[TM] CuSiY in No. 129: mean atomic volume = 17.9 Å³ per atom; vs lab value: CuSiY (P63/mmc): volume = 18.49 Å³/atom (diffraction)
[N12] AlMgNbOs in No. 216: theoretical VBM–CBM gap = 0.34 eV
[r²SCAN] BaIrO2 in Cmcm, +2% biaxial strain in the (010) plane, other dimensions held: mean density of states in a window of roughly ±0.2 eV centred on EF = 0.422 states/eV per atom, average in-plane normal stress (+ tensile, − compressive) = 3.724 GPa
[MS-PBEl] Mg3O8P2 in No. 64, with the lattice vectors of Mg3V2O8: hole effective mass (harmonic mean over directions) = 3.074 m0